## Cs2IrCl4Br2 (No. 139)
LDA results
density of states within about 0.4 eV of the Fermi level: 0.719 states/eV per atom
spin polarisation near the Fermi level: -22.41 %
largest spin moment on one atom: 0.552 μB

## RuCu (No. 187), (11-20) slab, 3.9 Å thick layer
PBEsol results
density of states within about 0.2 eV of the Fermi level: 1.550 states/eV per atom

## ordered In0.75Ga0.25Sb (No. 5), Se substitutional on Sb (site 1 of 2), 1 of 12 replaced
HSEsol results
density of states within about 0.4 eV of the Fermi level: 0.352 states/eV per atom

## Ti5Mo3C2N2 (No. 5)
r2SCAN+SOC results
density of states within about 0.4 eV of the Fermi level: 0.597 states/eV per atom

## nickel bismuthide (NiBi) (No. 63), (100) slab, 7.4 Å thick layer
PBEsol results
surface energy: 0.99 J/m²

## Be3ZnTe3S (No. 160)
r2SCAN results
elastic Debye temperature: 342.9 K

## GaAl2P2Sb (No. 119)
PBEsol results
mean electron mass: 0.35 electron masses

## ordered GaTe0.5S0.5, neutral Ga-on-S antisite in a sheet, supercell of 48 atoms
LDA results
remark: doubtful
work function: 5.17 eV

## Ti4RuCoCu2 (No. 99)
PBEsol results
volume: 13.7 Å³ per atom

## CdHgC4N4S4 (I-4), P substituting for S, 8.33% P
PBEsol results
remark: doubtful: the cell isn't fully relaxed
net spin moment of the cell: 1 μB
largest spin moment on one atom: 0.212 μB

## Rh3Ga5 (P-1), Ge substituting for Ga (site 3 of 5), 1 in 20
MACE-MPA-0 (machine-learned potential) results
substitution energy: 0.33 eV

## MgZnGa4O8 (No. 12), neutral O-site vacancy (next to 3 Ga and 1 Zn), supercell of 28 atoms
DD-RSH-CAM results
theoretical widest gap near the Fermi level: 3.362 eV
theoretical gap between filled and empty levels: 3.362 eV
lab value: undoped Zn0.5Mg0.5Ga2O4 (alloy, spinel, Fd-3m): optical gap = 4.75 eV (single crystal, optical absorption)

## pyrite-type GeN2 (No. 205)
r2SCAN results
lattice constant a: 4.678 Å
density: 6.529 g/cm³
mean distance to the nearest neighbour: 1.639 Å
shortest distance between two atoms: 1.453 Å
lab value: a = 4.67 Å

## YSc3C2S2 (No. 156), As substitutional on S (next to 3 Sc and 3 Y), 25% As-doped
r2SCAN results
lattice constant a: 3.503 Å
lattice constant c: 12.46 Å
mean distance from the doped site to its 6 nearest neighbours: 2.919 Å
change in volume per atom: 1.534 %

## Co4Ni (I4/m)
r2SCAN results
density of states within about 0.2 eV of the Fermi level: 0.906 states/eV per atom
spin polarisation near the Fermi level: -71.68 %
largest spin moment on one atom: 1.860 μB

## rocksalt indium(II) selenide (No. 225), (001) slab, 17.4 Å thick layer
r2SCAN results
density of states within about 0.2 eV of the Fermi level: 0.412 states/eV per atom

## HfAuN (R-3m), Cu substituting for Au, 1 in 8
PET-MAD-S 1.6 (machine-learned potential) results
substitution energy: 0.88 eV

## MnNi2 (No. 141), (001) slab, 5.4 Å thick layer
r2SCAN results
remark: doubtful
spin polarisation near the Fermi level: -62.03 %

## alpha-silver gallate, Cr substitutional on Ga, 1 of 7 replaced
PBEsol results
substitution energy: -0.15 eV

## MgZn3Si2O8 (No. 5), neutral Zn-site vacancy (site 2 of 2), supercell of 28 atoms
mTASK results
theoretical widest gap near the Fermi level: 5.312 eV
theoretical gap between filled and empty levels: 0.000 eV

## Sr3In4Ga2 (C2/m)
HSE06 results
remark: doubtful: it includes the strain energy of another functional's geometry
energy of formation: -0.47 eV per atom

## Ni4Zn3Ge (Fmmm)
PBEsol results
density of states within about 0.4 eV of the Fermi level: 0.478 states/eV per atom

## Cs2HgBr (No. 63), (001) slab, 5.2 Å thick layer
PBEsol results
surface energy: 0.17 J/m²

## Sn3S2Se4, neutral Sn-on-Se antisite (site 2 of 2) in a sheet, supercell of 27 atoms
PBEsol results
remark: doubtful
ionization potential: 5.25 eV

## Ti2Al (No. 194), (10-10) slab, 11.7 Å thick layer
MEAM (force field) results
surface energy: 1.77 J/m²

## Fr2Se3 (Cc), neutral Fr vacancy (7-fold site), 30-atom cell
HSE06 results
theoretical widest gap near the Fermi level: 1.324 eV
net spin moment of the cell: 1 μB
largest spin moment on one atom: 0.194 μB

## In4Ga2As3Sb3 (Pm), neutral Ga-on-As antisite (site 2 of 3), 24-atom cell, from the pure elements
OFR2 results
remark: doubtful: it includes the strain energy of another functional's geometry
defect formation energy: 1.26 eV

## TaPd (P4/mmm)
WC results
elastic constant C13: 167.4 GPa
elastic constant C33: 366.9 GPa
elastic constant C44: 124.8 GPa
Poisson's ratio (Hill average): 0.347
longitudinal speed of sound in a polycrystal: 4.715 km/s
transverse speed of sound in a polycrystal: 2.280 km/s

## ordered Ga0.8Al0.2As (No. 82), (100) slab, 4.5 Å thick layer
PBEsol results
surface energy: 1.10 J/m²

## Sr2CaP2O8 (No. 166), As substitutional on P, 1 of 8 replaced
DD-RSH-CAM results
theoretical widest gap near the Fermi level: 9.484 eV
theoretical gap between filled and empty levels: 9.484 eV

## hcp Al (P63/mmc)
r2SCAN results
lattice constant a: 2.825 Å
lattice constant c: 4.640 Å
density: 2.795 g/cm³
mean distance to the nearest neighbour: 2.825 Å
shortest distance between two atoms: 2.825 Å
lab value: Al (Fm-3m): density = 2.7 g/cm³ (cast)

## Zr5Pb3O (P63/mcm), Cl substituting for O, 1 in 4
SevenNet-l3i5 (machine-learned potential) results
substitution energy: 2.53 eV